DFT results

When Cd2 S1 Se2 Zn1 [Cmc2₁, orthorhombic] is calculated with HSEsol, the volume per atom is 24.8 Å^3/atom.
We ran r2SCAN on tungsten digermanide [I4/mmm, tetragonal] and found that its volume per atom is 15.1 Å^3/atom.
When Be1 Ca3 N2 O1 [P4/mmm, tetragonal] is calculated with HSE06, the volume per atom is 14.2 Å^3/atom.
We ran r2SCAN on zinc-blende GeSi [F4̄3m, cubic] and found that its volume per atom is 21.3 Å^3/atom.
We ran r2SCANh on Mg1 Mo12 O48 Zn11 [C2, monoclinic] and found that its volume per atom is 10.8 Å^3/atom.
When SrGeO3 [P21/c] is calculated with r2SCAN+rVV10, the volume per atom is 14.6 Å^3/atom. Experiment gives SrGeO3 (C2/c) a volume of 15.91 Å³/atom (293 K, diffraction).
We ran r2SCAN+rVV10 on Ba1 Mo3 Te3 [P6₃/m, hexagonal] and found that its volume per atom is 25.9 Å^3/atom.
We ran HSE06+D3 on F4 Mg1 Sn1 [C2, monoclinic] and found that its volume per atom is 13.9 Å^3/atom.
When PaZrTc2 [Fm-3m] is calculated with r2SCAN, the volume per atom is 18.9 Å^3/atom.
We ran r2SCAN on Y3AsN2 [P63/mmc] (no spin) and found that its volume per atom is 17.5 Å^3/atom.
When Bi4 Gd2 Zn1 [P4̄m2, tetragonal] is calculated with r2SCAN+rVV10, the volume per atom is 28.3 Å^3/atom.
When Be5 Ti4 Zr1 [P4/mmm, tetragonal] is calculated with r2SCAN+rVV10, the volume per atom is 13.1 Å^3/atom.
When Fe1 Nb4 Se20 V3 [Pm, monoclinic] is calculated with r2SCAN+rVV10, the volume per atom is 21.7 Å^3/atom.
When B24 Ge1 Ru15 [P3m1, trigonal] is calculated with r2SCAN, the volume per atom is 9.4 Å^3/atom.
When vanadium dioxide(M1) is calculated with r2SCAN+U+rVV10, the volume per atom is 9.8 Å^3/atom. Experimentally, it has a volume of 9.84 Å³/atom (diffraction).
When Ra2AgScO4 [P4/mmm] is calculated with r2SCAN, the volume per atom is 18.5 Å^3/atom.
We ran r2SCAN+rVV10 on chalcopyrite copper indium telluride and found that its volume per atom is 29.8 Å^3/atom. Experiment gives it a volume of 29.33 Å³/atom (diffraction).
We ran r2SCAN+rVV10 on α-tin selenide and found that its volume per atom is 27.3 Å^3/atom. In experiments on SnSe (Fm-3m), the volume is 27.27 Å³/atom (diffraction).
We ran r2SCAN+rVV10 on Ba2PtO3 [Immm] and found that its volume per atom is 17.4 Å^3/atom.
When In3 N4 Y1 [Cm, monoclinic] is calculated with r2SCAN, the volume per atom is 16.2 Å^3/atom.
We ran r2SCAN+rVV10 on Ag3 Cd1 F6 [P2₁/c, monoclinic] and found that its volume per atom is 14.4 Å^3/atom.
When t-hafnium oxide is calculated with r2SCAN, the volume per atom is 11.1 Å^3/atom. Experiment gives HfO2 (P21/c) a volume of 11.53 Å³/atom (diffraction).
We ran r2SCAN+U on CaMnP2O7 [P-1] and found that its volume per atom is 11.8 Å^3/atom. In the lab, it shows a volume of 11.81 Å³/atom (diffraction).
When Mn3Pd5 [Cmmm] is calculated with PBEsol, the volume per atom is 14.1 Å^3/atom.
We ran r2SCAN on Al1 Cu3 Pt4 [I4/mmm, tetragonal] and found that its volume per atom is 13.6 Å^3/atom.
When Mn1 Ta8 [I4/mmm, tetragonal] is calculated with r2SCAN, the volume per atom is 17.5 Å^3/atom.
We ran r2SCAN on Cu3 Pd4 Si1 [I4/mmm, tetragonal] and found that its volume per atom is 13.2 Å^3/atom.
When Ag2MgSnSeS3 [Cm] is calculated with r2SCAN+rVV10, the volume per atom is 24.3 Å^3/atom.
When Hf2Rh3Cd [P4/mmm] is calculated with r2SCAN, the volume per atom is 16.9 Å^3/atom.
When La2 Mg7 [P3̄m1, trigonal] is calculated with r2SCAN+rVV10, the volume per atom is 26.0 Å^3/atom.
When Sc2Zn16Ge [R3m] is calculated with r2SCAN, the volume per atom is 15.2 Å^3/atom.
We ran r2SCAN on kesterite-type CZTS and found that its volume per atom is 19.8 Å^3/atom. Experiment gives it a volume of 20.02 Å³/atom (293 K, diffraction).